{"formula": "ordered BTe₀.₀₆₂₅Se₀.₉₃₇₅", "sg": "Cm", "xc": "r²SCAN", "electronic contribution to the dielectric constant from r2SCAN": 6.88}
{"formula": "Sc2Ir6B", "sg": "Fm-3m", "case": "(311) surface", "xc": "r²SCAN", "workfunction [eV]": 4.47}
{"formula": "Fe₂NiGa inverse Heusler alloy", "xc": "r²SCAN", "ΔE_f [eV per atom]": -0.18}
{"formula": "BaZnO2", "sg": "P3121", "case": "neutral O vacancy", "xc": "r²SCAN", "M_tot(with vacancy) − M_tot(pristine) [μB]": 0.00}
{"formula": "Rh3CuAl2", "sg": "P4/mmm", "xc": "r²SCAN", "remark": "+1.24 eV and +1.63 eV on other faces", "E_ads(H) − E_ads(S) (r2SCAN) [eV]": 2.13}
{"formula": "MgSnSb2", "sg": "I-42d", "xc": "r2SCAN+rVV10", "net magnetization [μB per atom]": 0.00}
{"formula": "Hg₂Au₃In₃Te₈", "sg": "P4̄", "xc": "r2SCAN+rVV10", "atomic volume [Å^3/atom]": 33.3}
{"formula": "ordered AgTe₁.₅S₀.₅", "sg": "Cc", "xc": "HSE06", "calculated E_g (direct) [eV]": 0.60}
{"formula": "AuGe₆₃", "sg": "P4̄3m", "xc": "r²SCAN", "calculated density [g/cc]": 5.40, "energy relative to competing phases [meV atom⁻¹]": 19, "atomisation energy per atom [eV per atom]": 3.85, "density of states at the Fermi energy [per eV per atom]": 0.14}
{"formula": "Ca₃In₂O₆", "sg": "I4/mmm", "xc": "HSE06", "ΔE_f [eV per atom]": -2.17}
{"formula": "chalcopyrite AgAlSe₂", "xc": "HSE06", "calculated E_g (direct) [eV]": 2.31, "measured": "band gap = 2.5 eV"}
{"formula": "W₅Mo₇", "sg": "P2/m", "xc": "r²SCAN", "G-modulus [GPa]": 142, "Young modulus [GPa]": 367}
{"formula": "MgRu₂O₆", "sg": "P4₂/mnm", "case": "Li interstitial defect (Liᵢ)", "xc": "r²SCAN", "remark": "may include the filling of a band", "E_bind (single Li interstitial) [eV]": 2.66, "intercalation voltage for one added Li atom [V]": 2.66}
{"formula": "Mg₂Si₅N₈", "sg": "P2₁", "xc": "r²SCAN", "net magnetization [μB per atom]": 0.00}
{"formula": "AgCuIn₂Te₂S₂", "sg": "C2", "xc": "r2SCAN+rVV10", "G-modulus [GPa]": 17, "Young modulus [GPa]": 48}
{"formula": "CaLa₂Sb₂", "sg": "P4/mbm", "xc": "r2SCAN+rVV10", "calculated density [g/cc]": 5.79, "energy relative to competing phases [meV atom⁻¹]": -9, "atomisation energy per atom [eV per atom]": 4.51, "density of states at the Fermi energy [per eV per atom]": 0.29}